Simulation summary

At the TPSS level, La2Ru4ZnGe3 (No. 115) shows a computed band gap Eg of 0.00 eV.
At the PET-OMat-S (machine-learned potential) level, Ga7P3As2Sb2 (No. 160) shows a lowest optical-branch frequency at the BZ center (negative for an imaginary mode) of 31.41 cm-1, a lattice thermal conductivity at room temperature, averaged over x, y and z of 11.39 W/mK, a phonon thermal conductivity κph in the plane normal to c at room temperature of 13.10 W/mK, a c-axis lattice thermal conductivity at room temperature of 7.977 W/mK and a lattice thermal conductivity (κxx + κyy + κzz)/3 at room temperature with one isotope per element of 11.59 W/mK.
At the r2SCAN level, Pb2Ge3C (No. 8) (at 6 GPa) shows a lattice constant a of 13.09 Å, a unit cell dimension b of 3.939 Å, a c-axis length of 5.682 Å, a ρ_calc of 8.052 g/cm3, a mean NN distance of 2.216 Å and a minimum first-shell distance around Ge of 1.936 Å.
According to r²SCAN+rVV10, Cd3Pd3Zn2 (No. 71) has a mean density of states in a window of roughly ±0.4 eV centred on EF of 0.259 states/eV per atom.
According to PBEsol, InAu2AsS4 (P1) (at 2 GPa) (remark: doubtful) has a static k value of 18.7.
According to PET-OMAD-S+D3(BJ) (machine-learned potential), Ga2Se2S (No. 8) (-4.5% biaxial strain in the (100) plane, other dimensions held) has a strain energy of 46.49 meV atom⁻¹ and a half-trace of the in-plane stress tensor (compression negative) of -8.772 GPa.
According to r2SCAN, RbF2 (No. 139) (remark: without LO-TO splitting) has an ω_max(Γ) of 418 cm-1.
According to PET-MAD-S 1.6 (machine-learned potential), AgCu2Al (No. 40) has an incompressibility of 122 GPa.
According to WC, SnHfO4 (Pmmm) (remark: doubtful: it includes the strain energy of another functional's geometry) has a ΔHf of -2.63 eV/atom.
According to PBEsol, Cr4Ga (No. 87) has a lowest optical-branch frequency at the BZ center (negative for an imaginary mode) of 211.6 cm-1.
According to PET-OMat-S (machine-learned potential), NbIrCo2 (No. 123) (+1.6% biaxial strain in the (110) plane) has a lowest optical-branch frequency at the BZ center (negative for an imaginary mode) of 129.7 cm-1.
At the PBEsol level, KAgCdS2 (No. 13) shows a conduction-band effective mass of 0.50 m₀.
According to HSE06, Sr2AuSb (No. 123) has a computed band gap Eg of 0.00 eV.
At the PET-MAD-S 1.6+D3(BJ) (machine-learned potential) level, Ga4TeSeS2 (No. 160) shows an incompressibility of 33 GPa.
At the r2SCAN level, Sr2AlNbO6 (Fm-3m) (+2% biaxial strain in the (001) plane, other dimensions held) shows a strain energy of 11.46 meV atom⁻¹ and a half-trace of the in-plane stress tensor (compression negative) of 7.754 GPa.
At the r²SCAN+D4 level, CsBaCO3F (P-6m2) shows a ΔHf of -2.62 eV/atom.
At the rMS-RPBEl level, aluminum antimonide (AlSb) (No. 194) shows a volume per atom of 23.5 Å^3/atom. Experiment gives AlSb (F-43m) a volume of 28.86 Å³/atom (diffraction).
According to HSE06, Cs2Cd2SPo2 (No. 12) has a ΔHf of -0.87 eV/atom.
According to AK13, In7NAs6 (No. 146) (remark: doubtful: the gap is so narrow that the bands may be inverted) has a conduction-band effective mass of 0.03 m₀.
According to HSE12s, HfZrTi4 (No. 71) has a mean density of states in a window of roughly ±0.4 eV centred on EF of 0.731 states/eV per atom.
According to PBEsol, Nb2MoRu4Ir (No. 123) has a ρ_calc of 12.46 g/cm3, a mean NN distance of 2.734 Å, a lattice constant a of 3.898 Å, a c-axis length of 7.703 Å and an average distance from the Ir site to its 14 nearest neighbors of 2.896 Å.
According to AM05+U, MgCdZnO3 (No. 8) has a computed band gap Eg of 1.20 eV.
According to HSE06+D3, antimony trifluoride (SbF3) (No. 40) (at 2 GPa) (remark: without LO-TO splitting) has an ω_max(Γ) of 585 cm-1.
At the PBEsol level, Fe3Ge (No. 225) shows a lowest optical-branch frequency at the BZ center (negative for an imaginary mode) of 219.1 cm-1.